Simulation summary

formula & space group & system & theory & remark & highest Γ-point phonon frequency [cm^-1] & experiment \\
\hline
InGaSeTe & Cm & - & PET-OMAD-S+D3(BJ) (machine-learned potential) & without LO-TO splitting & 255 & - \\
CdZnTi2O6 & R3 & - & MACE-MPA-0 (machine-learned potential) & without LO-TO splitting & 687 & - \\
PdSi & Pm-3m & pressure: 1.5 GPa & MACE-MPA-0 (machine-learned potential) & without LO-TO splitting & 151 & - \\
TaMnCoAl & F-43m & - & LDA & without LO-TO splitting & 342 & - \\
SnSi3C2Ge2 & P3m1 & - & PET-OMAD-S (machine-learned potential) & without LO-TO splitting & 769 & - \\
HgTe & F-43m & - & r²SCAN & without LO-TO splitting & 101 & HgTe (zinc blende, F-43m): highest zone-centre phonon 116 cm⁻¹ (film, 1.5 K, resonant Raman scattering) \\
OsPb & P2_13 & - & PBEsol & without LO-TO splitting & 178 & - \\
HfMoPt8 & P-1 & - & PET-MAD-S 1.6 (machine-learned potential) & without LO-TO splitting & 172 & - \\
Ga3AlAsSb3 & R3m & - & PBEsol & without LO-TO splitting & 318 & - \\
InVC2 & R3m & - & PET-MAD-S 1.6 (machine-learned potential) & without LO-TO splitting & 800 & - \\
AlBiO3 & R-3 & ε_biax = -1.2% in the (0001) plane & PBE+D3(BJ) & without LO-TO splitting & 719 & - \\
NbW2O8 & Cmmm & - & CHGNet 0.3.0 (machine-learned potential) & without LO-TO splitting & 841 & - \\
B2 RuSi & - & - & PBE & without LO-TO splitting & 222 & - \\
MgZnO2 & P-4m2 & +0.5% biaxial strain in the (001) plane & PBE & without LO-TO splitting & 515 & - \\
Sn2SrCaNb4O12 & I4/mmm & - & MACE-MPA-0 (machine-learned potential) & without LO-TO splitting & 679 & - \\
B1 MgSe & - & - & PBEsol & without LO-TO splitting & 190 & - \\